## Ti2TaNbAl12 [Pmmm], +1% uniaxial strain along [100]
SevenNet-l3i5 (machine-learned potential) results
total energy per atom referenced to zero strain: 0.210 meV/atom
uniaxial stress σ (positive in tension): 0.426 GPa

## SiGe [P21/m], +2.4% biaxial strain in the (001) plane
Tersoff (force field) results
volume per atom: 22.0 Å³/atom

## ordered Si₀.₅Sn₀.₅ [Pm3̄m]
DFT-PBE results
volume per atom: 21.5 Å³/atom

## Ba1 O6 Sr1 Ti1 Zr1 [Pmm2], [001] axis strained uniaxially by -1.5%
DFT-PBE results
average electron effective mass: 0.65 mₑ

## barium indium tantalate [P4/mmm], (110)-plane biaxial strain: -1%
DFT-PBEsol results
lattice constant a: 4.106 Å
c-axis length: 8.333 Å
theoretical density: 7.878 g/cc
average distance from each atom to its closest neighbor: 2.166 Å
minimum first-shell distance around Ba: 2.810 Å
longest Ba–X distance (X = first-shell neighbor): 3.045 Å

## Al2 Ga1 Lu1 O6 [R3]
DFT-PBE results
remark: doubtful: it includes the strain energy of another functional's geometry
E_f: -2.73 eV atom⁻¹

## Hf1 O5 W1 [I4mm], pressurized to 20 GPa
DFT-PBEsol results
calculated smallest direct gap: 1.386 eV

## ordered Hf₀.₂₅Ti₀.₇₅O₂ [P4̄m2], +4.5% shear deformation between [110] and [001]
DFT-PBE results
remark: doubtful: the cells may differ in a second way, such as a distortion that only some of them made, so their differences needn't come from the stated change
total energy per atom referenced to zero strain: 2.632 meV/atom

## ordered BaS₀.₅Te₀.₅ [R3̄m], (0001)-plane biaxial strain: +1.5%
revTPSS results
calculated smallest direct gap: 2.077 eV

## magnesium sulfide [P6₃mc], (0001) biaxial strain, ε∥ = +3%, ε⊥ = 0
DFT-PBEsol results
directionally averaged hole effective mass (harmonic mean): 0.673 mₑ
total energy per atom referenced to zero strain: 16.14 meV/atom
⟨σ∥⟩ (tension positive): 3.620 GPa

## SnSi3 [P-4m2], -1.5% biaxial strain in the (001) plane
DFT-PBE results
remark: without LO-TO splitting
highest Γ-point phonon frequency: 454 cm⁻¹

## rhombohedral bismuth
DFT (LDA) results
volume per atom: 33.8 Å³/atom
observed: volume = 35.39 Å³/atom (diffraction)